Within DFT-HSE06, TaVIr₆Al₄ (I4/mmm) is found to have an average volume per atom of 13.8 Å³/atom.

Within DFT-PBEsol, CoPdNi2 (R3m) is found to have an average volume per atom of 11.6 Å³/atom.

Within MS-PBEl, Ta2Pd (I4/mcm) is found to have an average volume per atom of 17.1 Å³/atom.

Within DFT-r2SCAN, Mg₂Cu₂Al (Immm) is found to have an average volume per atom of 16.2 Å³/atom.

In experiments on AgBiO3 (R-3), the volume is 14.81 Å³/atom (diffraction). Within SevenNet-0 (machine-learned potential), silver bismuthate (AgBiO₃) (C2/m) is found to have an average volume per atom of 16.5 Å³/atom.

Experimentally, unstrained ScCu2In (Fm-3m) has a volume of 16.09 Å³/atom (diffraction). Within r2SCAN+D3(BJ)-ATM+SOC, Heusler ScCu₂In (+1% biaxial strain in the (001) plane) is found to have an average volume per atom of 16.0 Å³/atom.

Measurements on PbO2 (P42/mnm) find a volume of 13.87 Å³/atom (diffraction). Within MACE-MPA-0 (machine-learned potential), pyrite-type lead dioxide is found to have an average volume per atom of 13.6 Å³/atom.

As measured, WS2 (P63/mmc) at ambient pressure has a volume of 17.68 Å³/atom (diffraction). 2H-tungsten disulfide (at 4 GPa) was studied in DFT (LDA), where its average volume per atom equals 16.1 Å³/atom.

Within vdW-DF3-opt2, NbRu₂ (P6̄m2) is found to have an average volume per atom of 14.9 Å³/atom.

Zr₂NbAu (P4/mmm) was studied in DFT (LDA), where its average volume per atom equals 18.9 Å³/atom.

Within DFT-r2SCAN, ScCd₂BiO₆ (R3) is found to have an average volume per atom of 13.0 Å³/atom.

Within HSE12s, Pd8TeS (P-4) (-1.6% biaxial strain in the (001) plane) is found to have an average volume per atom of 15.7 Å³/atom.

Within DFT-PBEsol, LuIrSi₃ (I4mm) is found to have an average volume per atom of 16.4 Å³/atom.

Zn2BiSbO6 (R-3) was studied in PBEsol+U+D3(BJ), where its average volume per atom equals 12.9 Å³/atom.

Zr4CoPd (P4/mmm) was studied in MACE-MPA-0 (machine-learned potential), where its average volume per atom equals 19.4 Å³/atom.

ScHfRh₂ (Fm3̄m) was studied in rev-vdW-DF2, where its average volume per atom equals 16.8 Å³/atom.

Within DFT-PBEsol, ZrNi₂P₂ (I4/mmm) (-1% biaxial strain in the (100) plane) is found to have an average volume per atom of 12.5 Å³/atom.

MgMnP (P4/nmm) was studied in DFT-r2SCAN, where its average volume per atom equals 14.5 Å³/atom.

Within DFT-PBEsol, CsNa₂BN₂ (I4/mmm) is found to have an average volume per atom of 16.4 Å³/atom.

Within DFT-PBEsol, BiP₃ (R3) is found to have an average volume per atom of 23.1 Å³/atom.

Within SCAN+rVV10, Sc₂AsTe (R3m) is found to have an average volume per atom of 22.8 Å³/atom.

Experiment gives TaIr3 (Pm-3m) a volume of 14.67 Å³/atom (diffraction). L12 TaIr3 (Pm-3m) was studied in rMS-RPBEl, where its average volume per atom equals 14.6 Å³/atom.

K2Cd2SPo2 (C2/m) was studied in DFT-r2SCAN, where its average volume per atom equals 35.0 Å³/atom.

Within rev-vdW-DF2, Sr₂RuGa (R3m) is found to have an average volume per atom of 32.6 Å³/atom.

Within MS-B86bl, SrFeCoSi₂ (I4̄m2) (+1.5% biaxial strain in the (001) plane) is found to have an average volume per atom of 17.1 Å³/atom.

Within SevenNet-l3i5+D3(BJ) (machine-learned potential), InSbF₆ (C2/m) is found to have an average volume per atom of 17.9 Å³/atom.

Experiment gives RbScO2 (P63/mmc) a volume of 14.63 Å³/atom (diffraction). RbScO₂ (P6₃/mmc) was studied in rev-vdW-DF2, where its average volume per atom equals 14.6 Å³/atom.

Within DFT-r2SCAN, ordered PbSnSeTe₀.₅S₀.₅ (Cm) (-0.8% uniaxial strain along [010]) (remark: doubtful: the cells may differ in a second way, such as a distortion that only some of them made, so their differences needn't come from the stated change) is found to have an average volume per atom of 29.2 Å³/atom.

Within DFT-r2SCAN, LaIn₄AgS₈ (R3m) is found to have an average volume per atom of 24.4 Å³/atom.

ordered Ga₀.₂Al₀.₈P₀.₄As₀.₆ (I4̄m2) (-1.5% uniaxial strain along [110]) was studied in PET-OMat-S (machine-learned potential), where its average volume per atom equals 22.3 Å³/atom.

When TiNi3 (P63/mmc) is measured, the volume is 11.67 Å³/atom (diffraction). TiNi₃ (Fmmm) was studied in DFT-HSE06, where its average volume per atom equals 11.4 Å³/atom.

gallium antimonate (GaSbO₄) (F4̄3m) was studied in WC, where its average volume per atom equals 25.8 Å³/atom.